compound & space group & case & method & remark & result & lab value \\
\hline
S4 Se6 Sn3 Zr2 & P3m1 & - & PET-OMat-S+D3(BJ) (machine-learned potential) & - & enthalpy of formation -0.9 eV/atom & - \\
Mg1 N1 O1 Sc1 & Pmma & - & r²SCAN+D3(BJ)-ATM & - & frequency of the lowest Γ-point optical mode (negative values denote imaginary frequencies) 131.0 cm⁻¹; mean high-frequency relative permittivity 4.597; directionally averaged long-wavelength refractive index 2.144 & - \\
AgTaNb2W4 & C2/m & - & PET-OMat-S (machine-learned potential) & - & isotropic shear modulus μ (Hill approximation) 72.54 GPa; isotropic Young's modulus in the Voigt–Reuss–Hill (VRH) scheme 196.2 GPa; ν_VRH 0.352; longitudinal sound velocity vl (polycrystalline) 4.645 km/s; transverse elastic wave velocity in the polycrystal 2.217 km/s; elastic-constant Debye temperature TD 288.6 K & - \\
As2 N1 Sr4 & I4/mmm & - & PBEsol & doubtful & phonon-limited basal-plane resistivity at 300 K 52.96 uOhm cm; phonon-limited resistivity along the c axis at 300 K 111.7 uOhm cm; electron-phonon coupling constant λ 0.268; electronic MFP λe (T = 300 K) 6.572 nm & - \\
B1 Se1 & R-3m & +1.6% biaxial strain parallel to (0001), zero out-of-plane strain & r²SCAN+D3(BJ) & - & elastic strain energy 7.296 meV per atom; half-trace of the in-plane stress tensor (compression negative) 4.376 GPa & - \\
ordered Cs₀.₄Li₀.₆At & C2/m & (100) biaxial strain, ε = +1.2% & HSE06 & - & cell volume per atom 44 Å3/atom & - \\
N1 O4 Rb2 Tl1 & Imm2 & - & r²SCAN & without LO-TO splitting & highest Γ-point phonon frequency 901 cm⁻¹ & - \\
villiaumite (NaF) & - & - & LDA & - & cell volume per atom 11 Å3/atom & volume 12.44 Å³/atom (303 K, diffraction) \\
AgHgPS4 & Pc & - & r²SCAN & - & static εr 13 & - \\
ordered Si₀.₅Ge₀.₂₅Sn₀.₂₅ & R3m & - & PBEsol & - & cell volume per atom 24 Å3/atom & - \\
Ag1 Ca3 In2 & P4/mmm & - & HSE06 & - & cell volume per atom 28 Å3/atom & - \\
Ge2 Se8 Si1 Sn1 & P-4 & - & PET-OMat-S (machine-learned potential) & - & enthalpy of formation -0.3 eV/atom & - \\